Task: estimate the DFT-PBE result for hcp Ag (P6$_{3}$/mmc, No. 194).
Answer: electronic DOS in a window of about ±0.2 eV centered on the Fermi energy 0.286 states/eV per atom and Fermi velocity averaged over the Fermi surface 13.11 10⁵ m/s

Task: estimate the HSE06@PBE result for Ba$_{3}$Hf$_{2}$O$_{9}$Sn (P$\bar{3}$m1, No. 164).
Answer: calculated bandgap 6.19 eV

Experiment gives CZr (Fm-3m) a density of 6.56 g/cm³ (cubic, theoretical density) and a = 4.7 Å (298 K, diffraction).
Task: estimate the DFT-PBEsol result for cubic CZr.
Answer: ρ 6.760 g/cm3, unit-cell parameter a 4.664 Å and average distance from the Zr site to its 6 nearest neighbors 2.332 Å

Task: estimate the PW91 result for C$_{8}$Mo$_{3}$Si$_{5}$ (P3m1, No. 156) (+1% biaxial strain in the (10-10) plane).
Answer: electronic DOS in a window of about ±0.4 eV centered on the Fermi energy 0.403 states/eV per atom